DFT results

crystal	space group	case	theory	calculated minimum direct band gap [eV]	experiment
vacancy-ordered double perovskite PtCs2Cl6	-	uniaxial [111] strain of +1%	HSE06@PBE	3.419	unstrained PtCs2Cl6 (Fm-3m): optical gap = 2.16 eV (powder)
Pb3ZnS4	R-3m	-	DFT-PBE	0.508	-